YInSc2O6 in R32 / PBEsol0 / theoretical min. direct gap 4.461 eV
cubic SrF2 in Fm-3m, +2.4% biaxial strain in the (110) plane, other dimensions held / GW (G₀W₀@PBE) / theoretical band-gap energy 9.96 eV
ordered MoS0.5Se1.5 in No. 156, -1.5% (0001) biaxial strain / PBE+D3(BJ) / a 3.197 Å / unit cell dimension c 12.63 Å / D_calc 6.845 g/cm3 / mean nearest-neighbour (NN) spacing 2.477 Å / d_min(Mo–first shell) 2.401 Å / largest Mo–ligand distance in the first coordination shell 2.522 Å
B2InSbSc6 in No. 123 / PET-OMAD-S (machine-learned potential) / elastic stiffness c44 57.92 GPa
ordered BaZr0.5Ti0.5O3 in No. 123, -2% axial strain in the [001] direction / GLLB-SC / electron band mass 0.82 m_e
Al3Cu2 in No. 166 / DFT-PBEsol / E_f -0.10 eV atom⁻¹
rutile titania, +3% biaxial (001) strain at constant perpendicular cell length / SCAN / theoretical band-gap energy 2.22 eV [experiment: unstrained TiO2 (rutile, P42/mnm): band gap 3.0 eV (bulk)]
NaMn8O13 in R-3 / PBE+U / E_f -1.93 eV atom⁻¹
sodium bismuth sulfide in No. 141 / LDA (VWN) / theoretical band-gap energy 0.78 eV [experiment: NaBiS2 (alloy, Fm-3m): band gap 1.4 eV (nanostructure, optical absorption)]
CaO6SnSrTi in No. 82, -1% (100) biaxial strain / DFT-PBE / volume per atom 12.4 Å³ per atom
LaRu3As2 in P6/mmm / DFT-PBEsol / E_f -0.51 eV atom⁻¹
C2N3Nb2Ti3 in No. 160, +0.75% (0001) biaxial strain / DFT-PBE / out-of-plane strain ε⊥ for the (0001) orientation -0.573 %
In3GaSe4 in Pm, -3.6% uniaxial strain along [100], other dimensions held / r²SCAN+D4 / electron band mass 0.13 m_e
rock-salt vanadium monocarbide in No. 225 / optB88-vdW / compression modulus 304 GPa
Mg3ZnO4 in Pm-3m, +1% uniaxial strain along [110], other dimensions held / GW (G₀W₀@PBE) / theoretical band-gap energy 4.13 eV
iridium dioxide in No. 136, at a pressure of 4 GPa / vdW-DF2 / volume per atom 11.4 Å³ per atom [experiment: IrO2 (P42/mnm) at ambient pressure: volume 10.68 Å³/atom (diffraction)]
L12 AuCu3 in Pm-3m, +2.25% shear strain between [110] and [001] / PET-MAD-S 1.6 (machine-learned potential) / elastic strain energy 1.356 meV/atom / shear stress σs 1.554 GPa
ordered Ba0.5Sr0.5O in No. 166 / MACE-MPA-0 (machine-learned potential) / volume per atom 19.6 Å³ per atom
Fe2TiV in No. 123, +2% (001) biaxial strain / DFT-PBE / net magnetic moment μ 0.17 μ_B/atom
Cd2F6Hg in No. 164, -1.5% (0001) biaxial strain / DFT (LDA) / electron band mass 0.36 m_e
K4ZnP2 in R-3m / DFT-PBE / electron band mass 0.27 m_e
ordered W0.25Mo0.75N in No. 186, +2% (0001) biaxial strain / DFT-r2SCAN / a 5.842 Å / unit cell dimension c 5.592 Å / D_calc 10.60 g/cm3 / mean nearest-neighbour (NN) spacing 2.146 Å / d_min(Mo–first shell) 2.173 Å / largest Mo–ligand distance in the first coordination shell 2.245 Å
Hf3Mo3Sn2 in No. 155 / SevenNet-l3i5 (machine-learned potential) / E_f -0.22 eV atom⁻¹
rock-salt silicon carbide / DFT-PBE (remark: doubtful: it includes the strain energy of another functional's geometry) / relative energy E_rel vs. the P63mc (form 1) polymorph 770.5 meV/atom
AsLaLi3P in No. 156 / SevenNet-0 (machine-learned potential) / shear modulus (VRH average) 32.11 GPa / polycrystalline Young's modulus (Hill) 81.36 GPa / elastic stiffness c11 109.0 GPa / elastic stiffness c12 35.47 GPa / elastic stiffness c13 31.60 GPa / elastic stiffness c33 108.1 GPa
Cd2HfO4 in No. 55 / DFT-PBEsol / electron band mass 0.22 m_e
O6Pb2SnTi in No. 99, +3.6% (110) biaxial strain / DFT-PBEsol / electron band mass 0.49 m_e
Ga2Se5Zn2 in No. 164 / DFT (LDA) / volume per atom 19.3 Å³ per atom
AlC4Ta3 in No. 65 / DFT-PBEsol / volume per atom 10.6 Å³ per atom
matlockite-type lanthanum oxyiodide / DFT-PBE / D_calc 5.303 g/cm3 / mean nearest-neighbour (NN) spacing 2.770 Å / a 4.163 Å / unit cell dimension c 10.18 Å / mean bond length between the I site and its 18 nearest neighbours 4.184 Å [experiment: a = 4.144, c = 9.126 Å]
IrRuSi4 in No. 166 / DFT-r2SCAN (remark: doubtful: it includes the strain energy of another functional's geometry) / E_f -0.39 eV atom⁻¹
NbO10Ta2V in No. 6 / DFT (LDA) / theoretical band-gap energy 0.80 eV